First-principles data

Within PET-OMat-S (machine-learned potential), brannerite-type cadmium metavanadate (+3% biaxial strain in the (010) plane) is found to have a volume per atom of 13.0 Å3/atom. When unstrained CdV2O6 (C2/m) is measured, the volume is 12.01 Å³/atom (diffraction).
Within PBEsol, rhombohedral Na2GeWSe6 in R3, No. 146 is found to have a formation energy from the elements of -0.43 eV per atom.
KLaSn2O6 in P4/mmm (+1% biaxial strain in the (110) plane) was studied in r²SCAN+rVV10 (remark: doubtful), where its hole conductivity effective mass (directional harmonic mean) equals 1.757 m0.
A sheet of BiSbSe2Te (+4% uniaxial strain along a shortest lattice vector, other dimensions held) was studied in PBEsol, where its strain energy equals 8.805 meV per atom and its σ2D (uniaxial, tensile positive) equals 2.307 N/m.
Within optB88-vdW, orthorhombic titanium digermanide in Immm, No. 71 is found to have a N(E) within ~0.2 eV of EF of 0.633 states/eV per atom, an average vF of 5.075 10⁵ m/s and a ΔE (vs. Fddd phase) of 149.9 meV per atom.
monoclinic ordered MgSe0.75Te0.25 in Cm, No. 8 (+1.5% biaxial strain in the (001) plane) was studied in PBEsol, where its volume per atom equals 28.2 Å3/atom.
cubic ordered Sr0.5Ca0.5SnO3 in Fm-3m, No. 225 was studied in PBEsol, where its calculated energy gap equals 1.60 eV.
Within r2SCAN, tetragonal lutetium orthoniobate in P-4m2, No. 115 (at 12 GPa) is found to have a volume per atom of 10.6 Å3/atom.
rhombohedral ScNbC2 in R-3m, No. 166 (-1% biaxial strain in the (0001) plane) was studied in PBEsol, where its lattice constant a equals 3.144 Å, its cell length c equals 15.88 Å, its density ρ equals 5.934 g/cm3, its average nearest-neighbour interatomic distance equals 2.226 Å, its minimum first-shell distance around C equals 2.206 Å and its d_max from C to its first coordination shell equals 2.288 Å.
orthorhombic CsCNSe in Pnma, No. 62 was studied in PBE+D3(BJ), where its average electron effective mass equals 0.85 m0.
Li2TaNbO6 in C2 (+3.6% uniaxial strain along [010]) was studied in HSE06@PBE, where its calculated smallest valence-to-conduction band gap at the same k-point equals 5.815 eV.
Within PBE, TiTaNbAl9 in Fmm2 is found to have a formation energy from the elements of -0.39 eV per atom.